With DFT (r2SCAN), we obtain for MgPb2SnS4 (space group P2/m) a formation energy of -0.81 eV/atom. Calculations on Sr2CoO2Cl2 (space group I4/mmm) with DFT (r2SCAN) yield a formation energy of -2.44 eV/atom. Calculations on CdZnGeSe4 (space group I-4) with optB88-vdW (remark: doubtful: it includes the strain energy of another functional's geometry) yield a formation energy of -0.45 eV/atom. With LAK, we obtain for InSnSb (space group P3m1) a formation energy of 0.02 eV/atom. With DFT (r2SCAN), we obtain for LaAlPAs (space group P-4m2) a formation energy of -0.78 eV/atom. With DFT (PBEsol), we obtain for Pt2CuAl3 (space group P-3m1) a formation energy of -0.77 eV/atom. With MACE-MPA-0 (machine-learned potential), we obtain for Nb5Ag (space group Cmmm) a formation energy of 0.11 eV/atom. Calculations on CdZn3GeO6 (space group R3m) with vdW-DF2 yield a formation energy of -1.43 eV/atom. With DFT (r2SCAN), we obtain for Bi2O2Se (space group I4/mmm) a formation energy of -1.07 eV/atom. Measurements on it find a formation enthalpy of -437.7 kJ/mol, or -0.9072 eV/atom (298 K, temperature dependence of measured decomposition pressure). With PBEsol+D3(BJ), we obtain for Sn4S5 (space group I4/m) a formation energy of -0.55 eV/atom. With DFT (PBEsol), we obtain for Ga4BAs5 (space group I-4m2) a formation energy of -0.15 eV/atom. With r2SCAN+SOC, we obtain for TaRu3 (space group I4/mmm) a formation energy of -0.15 eV/atom. With SCAN, we obtain for Cd3SbBr2Cl (space group Pm) (remark: doubtful: it includes the strain energy of another functional's geometry) a formation energy of -0.74 eV/atom. Calculations on Ga5In3N8 (space group P3m1) with DFT (r2SCAN) yield a formation energy of -0.37 eV/atom. With mBEEF, we obtain for CsSrIrH6 (space group F-43m) a formation energy of -0.48 eV/atom. With PET-OMat-S (machine-learned potential), we obtain for Ti2Hf3CN4 (space group P-6m2) a formation energy of -1.19 eV/atom. With hybrid DFT (HSE06), we obtain for KNbO3 (space group P4mm) a formation energy of -2.59 eV/atom. In experiments on KNbO3 (orthorhombic perovskite, Amm2), the formation enthalpy is -1336 kJ/mol (powder, 298 K, oxide melt solution calorimetry with thermochemical cycle). Calculations on CaMg2NP (space group P4/mmm) with PET-OMAD-S (machine-learned potential) yield a formation energy of -0.88 eV/atom. With DFT (PBEsol), we obtain for SrCu3S3O (space group Pm) a formation energy of -0.66 eV/atom. Calculations on Ti6NbMoGe4 (space group C2/m) with hybrid DFT (HSE06) yield a formation energy of -0.55 eV/atom. With DFT (LDA), we obtain for Ta2Nb3VN6 (space group P-6m2) (remark: doubtful: it includes the strain energy of another functional's geometry) a formation energy of -1.49 eV/atom. With DFT (r2SCAN), we obtain for YHfZr2 (space group Cmmm) a formation energy of 0.17 eV/atom. With DFT (PBEsol), we obtain for ZnTlAlSeTe3 (space group P1) a formation energy of -0.33 eV/atom. Calculations on fluorite-type LaH2 (space group Fm-3m) with DFT (PBEsol) yield a formation energy of -0.67 eV/atom. In experiments on LaH2 (Fm-3m), the formation enthalpy is -49.7 kcal/mol (dissociation pressure).